{"formula": "osbornite (TiN)", "case": "(1 1 0) surface, slab thickness = 9.0 Å", "xc": "BLYP", "calculated bandgap energy [eV]": 0.00, "expt.": "bulk TiN (rock-salt (B1), Fm-3m): band gap = 0 eV (a metal, no gap)"}
{"formula": "Ga2PAs", "sg": "Pmc21", "xc": "RPBE", "calculated bandgap energy [eV]": 0.96, "expt.": "Ga2PAs (alloy, F-43m): band gap = 2.0 eV (300 K)"}
{"formula": "Cd5S3Te2", "sg": "I-4m2", "xc": "PBE+D4", "calculated bandgap energy [eV]": 0.43, "expt.": "CdS0.6Te0.4 (alloy): optical gap = 1.54 eV (film, direct allowed transition, Tauc plot)"}
{"formula": "trigonal Cd6S3Te2Se", "sg": "P31m", "xc": "DFT-HSE06", "calculated bandgap energy [eV]": 1.17}
{"formula": "orthorhombic Ge2N2O(0 1 0)", "sg": "Cmc21", "case": "slab thickness = 11.7 Å", "xc": "DFT (LDA)", "calculated bandgap energy [eV]": 1.68}
{"formula": "orthorhombic ordered Sn0.5Ge0.5O2(0 1 0)", "sg": "Cmmm", "case": "slab thickness = 9.8 Å", "xc": "DFT-r2SCAN", "calculated bandgap energy [eV]": 1.36}
{"formula": "rhombohedral MnGaAlSe4", "sg": "R3m", "case": "2D sheet, 1-layer slab", "xc": "PBE+D3(BJ)", "calculated bandgap energy [eV]": 0.00}
{"formula": "scheelite-type ZrGeO4(0 0 1)", "case": "slab thickness = 5.3 Å", "xc": "HSE06@PBE", "calculated bandgap energy [eV]": 5.47}
{"formula": "Ca2Si2As3Br3", "sg": "Cm", "xc": "PBE0", "remark": "doubtful: the step to a band edge, which was taken from another method's bands, may not hold here", "calculated bandgap energy [eV]": 0.00}
{"formula": "trigonal LaYO3(11-20)", "sg": "P3m1", "case": "slab thickness = 5.7 Å", "xc": "DFT-PBEsol", "calculated bandgap energy [eV]": 2.56}
{"formula": "hexagonal ZnTe(11-20)", "sg": "P63mc", "case": "slab thickness = 8.7 Å", "xc": "HSEsol", "calculated bandgap energy [eV]": 2.79, "expt.": "ZnTe (P63mc): optical gap = 3.13 eV (nanostructure, 1.5 nm, (11-20) face, UV-Vis absorption)"}
{"formula": "orthorhombic Sr2SbVO6", "sg": "Amm2", "xc": "DFT-r2SCAN", "calculated bandgap energy [eV]": 0.00}